Computed values

Q: What does SevenNet-l3i5 (machine-learned potential) give for SnGe3 (P3m1) (+0.5% (11-20) biaxial strain)?
A: The V/N is 26.8 A^3/atom.

Task: estimate the BLYP result for Ti2CaBaO6 (Fm-3m).
Answer: V/N 12.8 A^3/atom

Q: What does rev-vdW-DF2 give for Si3C2Sn (P3m1) (at 4 GPa)?
A: The V/N is 14.3 A^3/atom.

Q: What does rev-vdW-DF2 give for wurtzite aluminium nitride ([11-20] axis strained uniaxially by -1.5%)?
A: The V/N is 10.5 A^3/atom.
When unstrained AlN (P63mc) is measured, the volume is 10.43 Å³/atom (diffraction).

Task: estimate the SevenNet-l3i5 (machine-learned potential) result for AuK2F4 (C2/m).
Answer: V/N 18.5 A^3/atom

Q: What does DFT (r2SCAN) give for Pd2LaAs2 (I4/mmm) (+4.5% (001) biaxial strain)?
A: The V/N is 20.3 A^3/atom.

Task: estimate the MACE-MPA-0 (machine-learned potential) result for delafossite CuLaO2 (+1.5% (0001) biaxial strain).
Answer: V/N 18.8 A^3/atom
Experiment gives unstrained CuLaO2 (R-3m) a volume of 18.10 Å³/atom (diffraction).

Task: estimate the vdW-DF2 result for B1 lithium bromide.
Answer: V/N 22.4 A^3/atom
Experimentally, LiBr (Fm-3m) has a volume of 20.81 Å³/atom (diffraction).

Q: What does r²SCAN+rVV10 give for GeSb2S4 (R3m)?
A: The V/N is 23.2 A^3/atom.

Q: What does PBEsol+D3(BJ)-ATM give for zirconium titanate (I-4m2) (+2% (001) biaxial strain)?
A: The V/N is 12.8 A^3/atom.

Q: What does rev-vdW-DF2 give for Fe2OSeI2 (P4mm)?
A: The V/N is 20.7 A^3/atom.

Task: estimate the MEAM (force field) result for Co2Fe2Mn (Fmmm) (-1% (001) biaxial strain).
Answer: V/N 11.4 A^3/atom

Q: What does PBE+D3(BJ) give for W3MoSe12 (P4) (at 4 GPa)?
A: The V/N is 24.2 A^3/atom.

Task: estimate the PBE+D3(BJ) result for W3NbS8 (P-6m2) ([0001] axis strained uniaxially by +2%).
Answer: V/N 18.0 A^3/atom

Q: What does DFT (r2SCAN) give for MnCd3Te4 (Pmm2)?
A: The V/N is 34.3 A^3/atom.

Q: What does DFT (PBEsol) give for Li6S2HI (C2)?
A: The V/N is 18.1 A^3/atom.

Q: What does DFT (PBEsol) give for NbBiTe4 (Imma) (-1% (010) biaxial strain)?
A: The V/N is 32.3 A^3/atom.

Task: estimate the SCAN result for CdHgSSe (R3m) (-1% biaxial strain in the (0001) plane).
Answer: V/N 26.8 A^3/atom

Q: What does WC give for Al3Hg (P-6m2)?
A: The V/N is 17.6 A^3/atom.

Task: estimate the MACE-MPA-0 (machine-learned potential) result for lithium scandium oxide (P63/mmc).
Answer: V/N 12.8 A^3/atom

Task: estimate the MACE-MPA-0 (machine-learned potential) result for hexagonal tungstic oxide (P6/mmm) (at 8 GPa).
Answer: V/N 15.0 A^3/atom
In the lab, WO3 (P6/mmm) at ambient pressure shows a volume of 14.99 Å³/atom (diffraction).

Task: estimate the DFT (r2SCAN) result for CdY2S4 thiospinel (+3% (001) biaxial strain).
Answer: V/N 25.9 A^3/atom

Task: estimate the r²SCAN+rVV10 result for GST-124 (R3m).
Answer: V/N 31.1 A^3/atom

Q: What does rev-vdW-DF2 give for Li4NCl (P-6m2)?
A: The V/N is 12.6 A^3/atom.

Q: What does PBE+D3(BJ) give for Sc6TeSe5 (P3m1)?
A: The V/N is 22.5 A^3/atom.

Task: estimate the DFT (LDA) result for Ba2TiSnO6 (P4/mmm).
Answer: V/N 13.1 A^3/atom

Task: estimate the rev-vdW-DF2 result for B2 FeCo (Pm-3m).
Answer: V/N 11.2 A^3/atom
As measured, it has a volume of 11.66 Å³/atom (diffraction).

Task: estimate the PBE+D3(BJ) result for elemental tin (Pm-3m).
Answer: V/N 28.2 A^3/atom
In the lab, Sn (I41/amd) shows a volume of 27.06 Å³/atom (298 K, diffraction).

Task: estimate the MACE-MPA-0 (machine-learned potential) result for Ca3Ti2SnO9 (Cm).
Answer: V/N 13.5 A^3/atom

Q: What does MACE-MPA-0 (machine-learned potential) give for sodium nitrite (Imm2)?
A: The V/N is 14.0 A^3/atom.
In experiments on it, the volume is 13.92 Å³/atom (diffraction).

Q: What does PBE+U give for Sn3Pb2Gd (P-421m)?
A: The V/N is 42.3 A^3/atom.

Task: estimate the DFT (PBE) result for TaNbC2 (P-6m2).
Answer: V/N 13.2 A^3/atom